BeCd₃Se₄ [I4̄2m] (at the lattice parameters of BeZn₃Se₄) was studied in DFT-PBEsol (remark: without LO-TO splitting), where its ω_max(Γ) equals 613 1/cm. Within SevenNet-0 (machine-learned potential), BaZnGa2Si [I-4m2] is found to have a second-order elastic constant C44 of 9.15 GPa, a Voigt-Reuss-Hill Poisson ratio ν_VRH of 0.406, a polycrystalline longitudinal sound velocity of 3.276 km s⁻¹, a transverse sound velocity v_t of the polycrystalline aggregate of 1.306 km s⁻¹ and a θ_D^el of 156.3 K. C₂Hf₃S₂Sc [P3m1] was studied in DFT (r2SCAN), where its mean density of states in a window of roughly ±0.2 eV centred on E_F equals 0.327 states/eV per atom. Within DFT (r2SCAN), L12 InPt₃ (uniaxially strained by +3.6% along [001], zero transverse strain) is found to have a computed electronic band gap of 0.0 eV. Experiment gives unstrained InPt3 (Cu3Au type, Pm-3m) a band gap of 0 eV (a metal, no gap). O₆SSb₂ [C2/c] ((010)-plane biaxial strain: -0.75%) was studied in DFT-PBEsol, where its static dielectric constant κ equals 20. Within DFT (r2SCAN), Y3GaAl2N6 [P3m1] is found to have a directionally averaged hole effective mass (harmonic mean) of 2.038 mₑ. AuC₂N₃ [Cmcm] ((001)-plane biaxial strain: -1.2%) was studied in GW (G₀W₀@PBE), where its computed electronic band gap equals 3.8 eV. Within SOGGA, Be₂SSe [P4̄m2] (at 1.5 gigapascals) is found to have a lowest zone-centre optic mode frequency (negative when imaginary) of 175.9 1/cm. tetragonal lanthanum vanadate [I4₁/amd] was studied in TM, where its cell volume per atom equals 15 Å^3/atom. As measured, LaVO4 (P21/c) has a volume of 13.90 Å³/atom (293 K, diffraction). Within DFT-PBEsol, sodium manganese dioxide [P2/c] is found to have a unit-cell parameter a of 2.827 angstrom, a b of 6.284 angstrom, a lattice constant c of 5.542 angstrom, a mass per unit volume of 4.301 g/cm³, a nearest-neighbor distance averaged over all atoms of 2.010 angstrom and a lattice angle β of the conventional cell of 120.5 °. In experiments on NaMnO2 (β, Pmmn), the density is 4.2 g/cm³. Within DFT-PBEsol, 6H-SiC [P63mc] is found to have a cell volume per atom of 10 Å^3/atom. Experiment gives it a volume of 10.36 Å³/atom (6-layer polytype, diffraction). K₃LuO₈Ta₂ [P3̄m1] was studied in DFT-PBEsol, where its lowest zone-centre optic mode frequency (negative when imaginary) equals -33.62 1/cm, its ⟨ε_∞⟩ equals 3.221, its isotropically averaged refractive index n(λ → ∞) equals 1.795 and its birefringence Δn (n_e − n_o) equals 0.034. AlI₆Rh [C2] was studied in mBEEF (remark: doubtful: it includes the strain energy of another functional's geometry), where its ΔE_f equals -0.7 eV per atom. bcc rubidium was studied in DFT (r2SCAN), where its unit-cell parameter a equals 5.740 angstrom, its mass per unit volume equals 1.500 g/cm³, its nearest-neighbor distance averaged over all atoms equals 4.971 angstrom and its shortest interatomic distance involving Rb equals 4.971 angstrom. In experiments on Rb (Im-3m), a = 5.7 Å (bcc, A2, 273 K) and the density is 1.53 g/cm³ (cubic). AgAuBa₂Sb₂ [Pc] (ε_[100] = -0.5%, uniaxial) was studied in hybrid DFT (HSE06), where its computed electronic band gap equals 0.3 eV. Within PET-MAD-S 1.6 (machine-learned potential), Ba₄ClSbTe₂ [I4/mmm] is found to have a cell volume per atom of 42 Å^3/atom. RuAu5 [Cmmm] was studied in PET-OMat-S (machine-learned potential), where its cell volume per atom equals 17 Å^3/atom. Within PET-OMat-S (machine-learned potential), Cd₂P₃Pb₂Sb [C2] is found to have a Hill shear modulus of 18.30 GPa, a Hill Young's modulus E_H of 48.00 GPa, a Voigt-Reuss-Hill Poisson ratio ν_VRH of 0.311, a polycrystalline longitudinal sound velocity of 3.370 km s⁻¹, a transverse sound velocity v_t of the polycrystalline aggregate of 1.764 km s⁻¹ and a θ_D^el of 188.8 K. Au₂V [I4/mmm] was studied in SCAN+rVV10 (remark: not the ground state), where its cell volume per atom equals 16 Å^3/atom. As measured, Au2V (Cmcm) has a volume of 15.93 Å³/atom (diffraction). Within TASK, C₂CdNiO₆ [R3̄] (remark: doubtful) is found to have a CBM effective mass of 9.11 mₑ. AgAlSe₃SiTe [P1] was studied in PET-OMAD-S (machine-learned potential), where its Hill shear modulus equals 19.53 GPa, its Hill Young's modulus E_H equals 49.57 GPa, its highest zone-center phonon frequency of the computed cell equals 401.8 1/cm, its mixing enthalpy with respect to I4̄ AgAlSiTe₄ and I4̄ AgAlSiSe₄ equals 8.005 meV/atom, its Voigt-Reuss-Hill Poisson ratio ν_VRH equals 0.269 and its polycrystalline longitudinal sound velocity equals 3.532 km s⁻¹. Within DFT (r2SCAN), BaInSr₂ [P4mm] (at the lattice parameters of Sr₂BaAl) is found to have a lowest zone-centre optic mode frequency (negative when imaginary) of 49.90 1/cm. C₂Ga₂Mo₃Ti [P3m1] was studied in DFT-PBEsol, where its electron-phonon resistivity at 300 K equals 34 μΩ-cm. ω-niobium [P6/mmm] (uniaxially strained by +3% along [11̄00], zero transverse strain) was studied in DFT (r2SCAN) (remark: without LO-TO splitting), where its ω_max(Γ) equals 186 1/cm.